{"compound": "β-manganese monoboride", "method": "revPBE+D3", "net moment [μB per atom]": 0.90, "measured": "saturation moment per atom 0.96 μB"}
{"compound": "Fe2GeO4", "space_group": "Fd-3m", "method": "LAK", "energy of formation [eV per atom]": -1.62}
{"compound": "monoclinic OsGe2 (osmium digermanide)", "space_group": "C2/m, No. 12", "method": "OFR2", "energy of formation [eV per atom]": -0.07}
{"compound": "monoclinic FeK2Ge3Se8", "space_group": "P2_1, No. 4", "method": "r²SCAN0", "calculated band gap [eV]": 3.31, "measured": "band gap 1.95 eV (monoclinic)"}
{"compound": "orthorhombic bismuth tungsten oxide", "space_group": "Pca2_1, No. 29", "method": "vdW-DF-cx", "calculated band gap [eV]": 2.04}
{"compound": "AlMnCu2 Heusler alloy", "space_group": "Fm-3m, No. 225", "method": "PET-OMat (a learned potential that was trained on PBE), at its own relaxed structure and not DFT's", "energy of formation [eV per atom]": -0.12}
{"compound": "monoclinic ICl (iodine(I) chloride)", "space_group": "P2_1/c, No. 14", "method": "BEEF-vdW", "calculated band gap [eV]": 1.77}
{"compound": "L12 Rh3Zr", "space_group": "Pm-3m, No. 221", "method": "OFR2", "longitudinal speed of sound [km/s]": 6.01, "transverse speed of sound [km/s]": 3.34, "Debye temperature [K]": 447, "measured": "Debye temperature 436 K (calorimetric)"}
{"compound": "Mo (molybdenum)", "method": "PBE+D3", "lattice constant a [Å]": 3.130, "measured": "a = 3.15 Å"}
{"compound": "B20 cobalt monosilicide", "space_group": "P2_13, No. 198", "method": "revPBE+D3", "lattice constant a [Å]": 4.354, "measured": "a = 4.444 Å (cubic chiral B20 (FeSi type), single crystal, 300 K, single-crystal X-ray diffraction)"}
{"compound": "InAs (indium monoarsenide)", "method": "PBE", "remark": "without LO-TO splitting", "top optical phonon [cm⁻¹]": 199, "measured": "highest zone-centre phonon 217.3 cm⁻¹ (zinc blende, 300 K, Raman)"}
{"compound": "orthorhombic KYTe2O6", "space_group": "Pnma, No. 62", "method": "HSE06+D3", "calculated least direct gap [eV]": 4.08}